Computed values

MoSSe [P6̄m2] (uniaxial strain ε = -0.8% along [11̄00]) was studied in HSE06@PBE, where its computed VBM–CBM gap equals 1.20 eV. As measured, MoSSe (Janus 1H monolayer, P3m1) has an optical gap of 1.75 eV (monolayer, 77 K, photoluminescence).
Within PBEsol, EuZn₂Ge₂ [I4/mmm] (at 0.5 gigapascals) (remark: doubtful) is found to have a density of states N(E) averaged over approximately EF ± 0.2 eV of 0.508 states/eV per atom and a spin polarization near EF of 26.69 %.
HfTi₂NbSi₈ [Amm2] (ε_biax = +4.5% in the (001) plane) was studied in r2SCAN+rVV10, where its density of states N(E) averaged over approximately EF ± 0.4 eV equals 0.338 states/eV per atom.
Mg₂Sn₂STe₃ [Pmmm] (ε_biax = +3% in the (001) plane) was studied in PBE, where its computed VBM–CBM gap equals 0.00 eV.